Calculated properties

According to WC, CsHgRbTe [F4̄3m] has an imaginary refractive index (193 nm) of 2.246. According to GGA-PBEsol, Ba2CaAl2As4 [C2/m] has a Debye temperature (elastic) of 268.4 K. At the r²SCAN level, SrAgIn2 [R3m] shows a ρλ figure of merit for basal-plane transport of 17.06 10⁻¹⁶ Ω m² and a ρ0λ along c of 22.18 10⁻¹⁶ Ω m². At the r²SCAN level, La₄PbRh₄Si₃ [I4mm] (on the lattice of Y4Rh4PbSi3) shows a ⟨dNN⟩ of 2.641 Å and a mean radius of the first coordination shell around the lanthanum site of 3.132 Å. At the HSEsol level, AlReSn [I4mm] shows a calculated energy band gap of 0.90 eV. According to r2SCAN+D4, CaMg2P2O8 [P-3] has a V/N of 13.3 A^3/atom. According to r²SCAN, Ca₂O₈Si₃ [C2/m] has an average of the 6 shortest interatomic distances from the Si site of 1.808 Å. At the HISS level, Pd₂PtZn [Pmmm] (remark: doubtful: it relaxed to a cell whose proportions differ from the given one's by over 8%) shows a calculated energy band gap of 0.00 eV. At the r2SCANh level, YNbO4 [I41/amd] shows a calculated direct band gap of 5.471 eV. Experimentally, YNbO4 (monoclinic fergusonite, C2/c) has a band gap of 4.55 eV (powder, UV-vis diffuse reflectance). According to PET-OMat-S (machine-learned potential), CsSnTeS2 [P1] has a polycrystalline transverse sound velocity of 1.176 km s⁻¹ and a Debye temperature (elastic) of 115.5 K. According to evGW0@PBEsol, AgI₆K₂Y [R3] has a calculated direct band gap of 4.782 eV. At the HSE12 level, NbO₃Tl [R3m] shows a V/N of 13.8 A^3/atom. According to PET-MAD-S 1.6 (machine-learned potential), CuNb [P4/mmm] has a bulk modulus B of 159 GPa. At the PBEsol+SOC level, CoSn [Cmcm] shows a mean density of states in a window of roughly ±0.4 eV centred on EF of 1.113 states/eV per atom. At the mBEEF level, SrGaAlS4 [P4/nbm] shows a mh* (harmonic average over directions) of 0.989 m₀. According to r2SCAN+SOC, GeSiC [P3m1] (at 6 GPa) has a V/N of 13.4 A^3/atom. At the rVV10 level, FMnSe [P3m1] shows a total magnetic moment per atom of 1.33 μ_B/atom. At the HSE level, BaSr₄Te₅ [C2/m] shows a calculated energy band gap of 2.31 eV. At the GGA-PBEsol level, KLiO [F4̄3m] (remark: doubtful) shows a mh* (harmonic average over directions) of 4.040 m₀. According to vdW-DF, Al₂AuCaGa [I4mm] has a V/N of 21.1 A^3/atom. At the PBEsol+D3(BJ) level, Te [P3₁21] (+1% uniaxial strain along [0001]) (remark: doubtful: it relaxed to a cell whose proportions differ from the given one's by over 8%) shows a wavenumber of the lowest-lying optical phonon at the Brillouin zone centre (negative if imaginary) of 75.92 cm⁻¹. At the HSE level, GeIrPtSi [Pmn2₁] shows a mean density of states in a window of roughly ±0.2 eV centred on EF of 0.105 states/eV per atom. At the r²SCAN level, Mo₂Ti₃ [R3̄m] (-1% biaxial strain in the (0001) plane) shows a mean density of states in a window of roughly ±0.2 eV centred on EF of 1.181 states/eV per atom, a strain energy per atom of 3.094 meV atom⁻¹ and a mean biaxial stress (tension positive) of -2.990 GPa. According to HSE, AsLaO₃ [R3m] has a calculated direct band gap of 5.504 eV.